Calculated properties

ordered SnSe1.5Te0.5 in P3m1, No. 156 | PW91 (remark: doubtful: it includes the strain energy of another functional's geometry) | formation energy per atom: -0.13 eV/atom
Rb2InScSe4 in I-42m, No. 121 | LDA | electron effective mass m*: 0.53 m_0
TiZr2HfSi4 in Pmm2 | PET-OMat-S (machine-learned potential) | lowest zone-center optical phonon frequency (negative if imaginary): -82.90 cm⁻¹
ordered Hf0.5Ti0.5O2 in Pmc21, No. 26, -0.75% biaxial strain in the (100) plane | PBEsol | cell volume per atom: 18.1 Å³ per atom
Rb2PbO2 in P212121, No. 19 | MACE-MPA-0 (machine-learned potential) | cell volume per atom: 26.3 Å³ per atom
VRe4 in Fmmm, No. 69 | PBEsol (remark: doubtful: it includes the strain energy of another functional's geometry) | formation energy per atom: 0.09 eV/atom
Ti4HfCN4 in R3m, No. 160, -2% uniaxial strain along [11-20] | PET-MAD-S 1.6 (machine-learned potential) | cell volume per atom: 10.0 Å³ per atom
Bi2OSe2, 2D sheet | PBE | calculated minimum direct band gap: 1.107 eV
ZnSiN2 in P3m1, No. 156, +1% biaxial strain in the (11-20) plane | PET-MAD-S 1.6 (machine-learned potential) | cell volume per atom: 10.6 Å³ per atom
LuV4Fe4Al4 in I4/mmm, No. 139 | PBE | cell volume per atom: 14.0 Å³ per atom
ordered Sb2Se0.5Te2.5 in P1, No. 1, +2% biaxial strain in the (100) plane | r2SCAN+D3(BJ) | longest Sb–X distance (X = first-shell neighbor): 3.249 Å | strain along the (100) plane normal: -0.932 %
AuCu3-type ScIn3 in Pm-3m, -1.2% uniaxial strain along [111] | PBEsol | cell volume per atom: 22.0 Å³ per atom [measured: unstrained ScIn3 (Pm-3m): volume 22.18 Å³/atom (diffraction)]
Al2SnO5 in P-1, +0.8% biaxial strain in the (001) plane | PBE | longest O–X distance (X = first-shell neighbor): 2.029 Å | strain along the (001) plane normal: -0.668 %
Mg2SnSiP4 in I-4 | PBE0 | calculated minimum direct band gap: 3.007 eV
In2Ag3Sn2 in C2/m | PBE | density of states within about 0.2 eV of the Fermi energy: 0.365 states/eV per atom
W3ReO12 in P4/mmm | PBEsol | density: 7.045 g/cm^3 | average nearest-neighbor distance: 1.890 Å | cell length a: 7.597 Å | cell length c: 3.797 Å | avg. NN distance at the Re site (6 neighbors): 1.884 Å
RbNiPO4 in Pna21, No. 33 | r2SCAN | highest spin moment of any atom: 1.710 μ_B
CoMnNi in P3m1 | PBEsol (remark: doubtful) | ρλ figure of merit for basal-plane transport: 3.546 10⁻¹⁶ Ω m² | ρ0λ along c: 6.601 10⁻¹⁶ Ω m²
VSnSe4, 2D sheet | PBEsol | total magnetic moment per atom: 0.13 μ_B/atom
Mn6Pt5Co in Pmmm | PBE | density: 12.96 g/cm^3 | average nearest-neighbor distance: 2.645 Å | cell length a: 2.931 Å | unit cell dimension b: 5.863 Å | cell length c: 10.17 Å | avg. NN distance at the Co site (12 neighbors): 2.689 Å
TiMo3S4Se4 in Pmm2, No. 25, +3% biaxial strain in the (010) plane | r2SCAN+rVV10 | longest Mo–X distance (X = first-shell neighbor): 2.544 Å | strain along the (010) plane normal: -1.331 %
WIr3O8 in Cmmm, No. 65 | PBEsol (remark: doubtful: it includes the strain energy of another functional's geometry) | formation energy per atom: -1.15 eV/atom
ScBP2 in P-3m1, No. 164 | r2SCAN | density of states within about 0.2 eV of the Fermi energy: 0.432 states/eV per atom
K6NBr3 in Fm-3m, No. 225 | r2SCAN+D3(BJ) (remark: doubtful: it includes the strain energy of another functional's geometry) | formation energy per atom: -1.04 eV/atom
In2GeSiO7 in Cm, +1.5% biaxial strain in the (001) plane | r2SCAN | energy relative to the unstrained structure: 2.875 meV atom⁻¹ | average of the two in-plane principal stresses (tension taken as positive): 2.661 GPa
In5P2As3 in C2 | vdW-DF-cx | cell volume per atom: 27.3 Å³ per atom
TiCuAl2 in R3m, No. 160 | EAM (force field) | cell volume per atom: 15.9 Å³ per atom
Mg6MnCoO8 in P4/mmm, No. 123 | r2SCAN | total magnetic moment per atom: 0.12 μ_B/atom
Si2CSn in R3m, No. 160, at 2 GPa | r2SCAN | density of states within about 0.2 eV of the Fermi energy: 0.257 states/eV per atom | average vF: 10.24 10⁵ m/s
WTe2, 2D sheet, +1.6% uniaxial strain in its plane, at right angles to a shortest lattice vector | r2SCAN | electron affinity χ: 3.58 eV
BaAl2 in Fd-3m, No. 227 | PET-OMat-S (machine-learned potential) | bulk modulus: 43 GPa
NbP in I41md, No. 109, -0.8% biaxial strain in the (001) plane | HSE06 (remark: doubtful: the step to a band edge, which was taken from another method's bands, may not hold here) | calculated Eg: 0.00 eV [measured: unstrained NbP (I41md): band gap 0 eV (a metal, no gap)]